Calculated properties

Q: What does PBEsol give for trigonal C3Ge2Pb (No. 156)?
A: The θD from elastic constants is 502.2 K.

Q: What does WC give for trigonal AlLaP2 (No. 156)?
A: The V/N is 27.1 Å³/atom.

Q: What does PBE give for rhombohedral GeMgN2 (No. 166) (under uniaxial strain of +1.6% in the [0001] direction, other dimensions fixed)?
A: The theoretical Eg is 2.13 eV.
Experimentally, GeMgN2 (Pna21) has a band gap of 4.28 eV (film, optical transmittance).

Task: estimate the LDA result for orthorhombic As4HfZr (No. 31).
Answer: D(E) averaged from about 0.4 eV below to about 0.4 eV above EF 0.170 states/eV per atom

Q: What does HSE06@PBE give for Ga2Al2SbAs3 (Fmm2) (+3.6% shear strain between [001] and [010])?
A: The theoretical direct gap Eg,dir is 1.247 eV.

Q: What does PBEsol give for trigonal AlBGaN3 (No. 156) (pressurized to 7.5 GPa)?
A: The V/N is 9.0 Å³/atom.

Task: estimate the r²SCAN result for ZrMoN2 (R-3m) (remark: doubtful: it includes the strain energy of another functional's geometry).
Answer: ΔEf -1.09 eV/atom

Task: estimate the PET-MAD-S 1.6 (machine-learned potential) result for cubic InSn3 (No. 221).
Answer: lowest ω_opt(Γ) (< 0 if imaginary) -53.53 cm⁻¹